Calculated properties

hexagonal perovskite Ta4Ba5O15, Na_Ba (site 1 of 3), 1 in 5; HSE (remark: doubtful: the k-mesh, or the interpolation on it, may be too coarse); computed largest eigenvalue gap in the neighborhood of the Fermi level: 4.076 eV; vs experimental value: undoped Ta4Ba5O15 (hexagonal layered perovskite, P-3m1): optical gap = 3.97 eV (powder, 298 K, UV-vis diffuse reflectance)
corundum-type indium sulfide, Sb_S, 1 in 24; r²SCAN+D4; computed largest eigenvalue gap in the neighborhood of the Fermi level: 0.354 eV; computed E_gap (HOMO-LUMO): 0.354 eV; vs experimental value: undoped In2S3 (β, I41/amd): band gap = 2.0 eV (direct)
Hg2Cd6PS7 (space group Amm2), close pair; LC-ωPBE (remark: doubtful: the moment doesn't fit the electron count, so bands are partly filled on this k-mesh); computed largest eigenvalue gap in the neighborhood of the Fermi level: 1.976 eV; computed E_gap (HOMO-LUMO): 0.000 eV; net spin magnetization integrated over the cell: 1 μ_B; largest local magnetic moment (spin contribution): 0.234 μ_B
CuGeO3 (copper germanate), isolated sheet; r²SCAN+rVV10; computed largest eigenvalue gap in the neighborhood of the Fermi level: 1.242 eV; computed E_gap (HOMO-LUMO): 1.242 eV
RbCl3 (space group R-3m); PBE0; computed largest eigenvalue gap in the neighborhood of the Fermi level: 4.811 eV; computed E_gap (HOMO-LUMO): 4.811 eV; stiffness matrix element C11: 9.93 GPa; stiffness matrix element C12: 6.67 GPa; stiffness matrix element C13: 7.26 GPa; stiffness matrix element C33: 15.75 GPa
CrVO4-type PVO4 (space group Cmcm), Vac_P[0], 36-atom cell; HSE (remark: not the ground state; doubtful); computed largest eigenvalue gap in the neighborhood of the Fermi level: 1.482 eV
Y3TaO7 (space group Cmcm), Hf substituting for Ta, 1 in 4; RS-DDH (remark: doubtful: the k-mesh, or the interpolation on it, may be too coarse); computed largest eigenvalue gap in the neighborhood of the Fermi level: 4.966 eV
B-tantalum pentoxide, Ga_Ta, 25% Ga; r²SCAN (remark: doubtful); computed largest eigenvalue gap in the neighborhood of the Fermi level: 2.307 eV; vs experimental value: undoped Ta2O5 (phase not stated): band gap = 4.0 eV
ZnGeN2 (space group I-42d), neutral O interstitial, 32-atom cell; r²SCAN0; computed largest eigenvalue gap in the neighborhood of the Fermi level: 3.778 eV; computed E_gap (HOMO-LUMO): 3.778 eV; vs experimental value: undoped ZnGeN2 (Pna21): band gap = 3.2 eV (powder, diffuse reflectance at room temperature)
ZnCaO2 (space group P3121), Ga_Zn, 1 in 9; r²SCAN; computed largest eigenvalue gap in the neighborhood of the Fermi level: 2.718 eV; computed E_gap (HOMO-LUMO): 0.000 eV
Al4BaO7 (space group Pmn21), Ga_Al (site 2 of 2), 12.5% Ga; HSE; computed largest eigenvalue gap in the neighborhood of the Fermi level: 5.776 eV; computed E_gap (HOMO-LUMO): 5.776 eV
orthorhombic inverse perovskite Sr3SiO, P_O, 25% P; GGA-PBEsol (remark: doubtful); computed largest eigenvalue gap in the neighborhood of the Fermi level: 0.591 eV; vs experimental value: undoped Sr3SiO (Pnma): band gap = 0.84 eV (powder, diffuse reflectance)
SrMg2H6 (space group P4/mmm); DD-r²SCANH; computed largest eigenvalue gap in the neighborhood of the Fermi level: 5.013 eV; computed E_gap (HOMO-LUMO): 5.013 eV
TaZrScO6 (space group P42nm); CAM-B3LYP; computed largest eigenvalue gap in the neighborhood of the Fermi level: 8.117 eV; computed E_gap (HOMO-LUMO): 8.117 eV
OsLi4H6 (space group R-3c), Co_Os, 1 in 4; r²SCAN; computed largest eigenvalue gap in the neighborhood of the Fermi level: 1.997 eV; computed E_gap (HOMO-LUMO): 0.000 eV
chalcopyrite ZnSnAs2 (space group I-42d), Mg substituting for Zn, 1 in 8; HSE; computed largest eigenvalue gap in the neighborhood of the Fermi level: 0.720 eV; computed E_gap (HOMO-LUMO): 0.720 eV; vs experimental value: undoped ZnSnAs2 (I-42d): band gap = 0.7 eV